DFT results

crystal & symmetry & system & method & remark & cell volume per atom [Å3/atom] & experimental value \\
\hline
CMo$_2$ & P-3m1 & -0.75% biaxial strain in the (10-10) plane & r²SCAN & - & 12.4 & - \\
VAu$_4$ & I4/mmm & - & HSE & - & 16.6 & - \\
Rb$_3$AsSe$_4$ & I-43m & - & HSE & - & 36.4 & - \\
Co$_2$RhNi$_3$Mg$_6$ & Immm & -1% biaxial strain in the (001) plane & r2SCAN+SOC & - & 13.5 & - \\
InAl$_3$As$_4$ & Amm2 & - & r²SCAN & - & 24.2 & - \\
CdHg$_3$S$_4$ & P-43m & - & HSE12 & - & 25.8 & - \\
RbAu$_2$PTe$_4$ & I222 & - & GGA-PBEsol & - & 32.8 & - \\
ZrV$_3$P$_2$ & I4mm & - & LDA & - & 13.6 & - \\
NaHF$_2$ & R-3m & - & PET-MAD-S 1.6 (machine-learned potential) & - & 11.7 & volume 11.98 Å³/atom (diffraction) \\
MgAuCuSn & F-43m & - & PET-OMat-S (machine-learned potential) & - & 18.4 & - \\
wurtzite CdSe & P6$_3$mc & at 0.5 GPa & WC & - & 27.8 & CdSe (P63mc) at ambient pressure: volume 28.05 Å³/atom (diffraction) \\
B$_2$NP & P3m1 & +1% biaxial strain in the (10-10) plane & HSEsol & - & 8.7 & - \\
CdP2 & Pna21 & - & GGA-PBEsol & doubtful: two programs disagree under PBEsol & 22.8 & volume 23.07 Å³/atom (diffraction) \\
KNa$_4$CuO$_2$Se & P4/mmm & +3% uniaxial strain along [001] & GGA-PBEsol & - & 20.9 & - \\
CsCl-type RuAl & - & - & GGA-PBEsol & - & 13.2 & volume 13.39 Å³/atom (diffraction) \\
In$_4$NSb$_3$ & R3m & - & LDA & - & 28.8 & - \\